crystal & symmetry & case & method & remark & top zone-centre optical mode [1/cm] & observed \\
\hline
CoFe7Ni5Pt & P4mm, tetragonal & - & EAM (force field) & without LO-TO splitting & 297 & - \\
B2MgO6Zr & R-3, rhombohedral & - & DFT (PBEsol) & without LO-TO splitting & 1217 & - \\
WCu & P4/mmm & -1% biaxial strain in the (001) plane & DFT (PBEsol) & without LO-TO splitting & 246 & - \\
ordered Zr0.5Ti0.5O2 & I-4m2, tetragonal & -3% (001) biaxial strain & rigid-ion Morse (force field) & without LO-TO splitting & 1051 & unstrained Zr0.5Ti0.5O2 (alloy, Pbcn): highest zone-centre phonon = 799 cm⁻¹ (Raman spectroscopy) \\
Sc2InN3 & I4/mmm & -2.25% uniaxial strain along [001], other dimensions held & DFT (PBE) & without LO-TO splitting & 591 & - \\
MgAg & Pm-3m & - & PET-OMAD-S (machine-learned potential) & without LO-TO splitting & 210 & - \\
RuSi2 & Fm-3m & - & optB88-vdW & without LO-TO splitting & 241 & - \\
ordered Hf0.4Zr0.6O2 & R-3m, rhombohedral & - & SevenNet-l3i5 (machine-learned potential) & without LO-TO splitting & 608 & - \\
low quartz (O2Si) & - & +1.6% (0001) biaxial strain & DFT (PBE) & without LO-TO splitting & 1141 & unstrained O2Si (P3221): highest zone-centre phonon = 1157 cm⁻¹ (1.5 K, infrared reflectivity fit) \\
Au2Mn & I4/mmm, tetragonal & under 10 GPa & DFT (PBE) & without LO-TO splitting & 203 & - \\
MoSn2 & P6222, hexagonal & +1.6% (0001) biaxial strain, out-of-plane dimension fixed & SevenNet-l3i5 (machine-learned potential) & doubtful: it relaxed to a cell whose proportions differ from the given one's by over 8%; without LO-TO splitting & 172 & - \\
AgAsO2 & C2, monoclinic & - & DFT (PBEsol) & without LO-TO splitting & 741 & - \\
Mo2O11V2 & R-3m, rhombohedral & - & PBE+D3(BJ) & without LO-TO splitting & 992 & - \\
Ga2AsBr & R3m & -0.5% biaxial strain in the (0001) plane & rev-vdW-DF2 & without LO-TO splitting & 270 & - \\
B20 CoSi & P213 & -1% biaxial strain in the (001) plane & PET-MAD-S 1.6 (machine-learned potential) & without LO-TO splitting & 451 & unstrained CoSi (B20 cubic, P213): highest zone-centre phonon = 423.4 cm⁻¹ (single crystal, 40 K, inelastic neutron scattering) \\
ordered In0.5Ga0.5AlO3 & R3, rhombohedral & - & MACE-MPA-0 (machine-learned potential) & without LO-TO splitting & 670 & - \\
Ga4PAs2Sb & Amm2 & - & GFN1-xTB (tight binding) & without LO-TO splitting & 284 & - \\
B1 BrLi & - & +1.8% shear, axes [001] and [110] & DFT (PBEsol) & without LO-TO splitting & 180 & BrLi (Fm-3m): highest zone-centre phonon = 170 cm⁻¹ (film, far-infrared transmission) \\
GaSe & - & sheet, +0.8% biaxial strain in its plane & DFT (PBEsol) & without LO-TO splitting & 309 & - \\
O6ReW & P4/mmm, tetragonal & - & MACE-MPA-0 (machine-learned potential) & without LO-TO splitting & 930 & - \\
Mg2CdZnO4 & P4mm & +0.8% uniaxial strain along [110] & MACE-MPA-0 (machine-learned potential) & without LO-TO splitting & 533 & - \\
GeSi7C8 & P3m1 & - & PET-OMAD-S (machine-learned potential) & without LO-TO splitting & 889 & - \\
3C-SiC & F-43m & at 10 GPa & DFT (PBE) & without LO-TO splitting & 816 & SiC (3C (zinc blende), F-43m) at ambient pressure: highest zone-centre phonon = 797.5 cm⁻¹ (292 K, FTIR reflectance) \\
ordered GeS0.25Se0.25Te0.5 & C2/m, monoclinic & - & PET-OMat-S (machine-learned potential) & without LO-TO splitting & 162 & - \\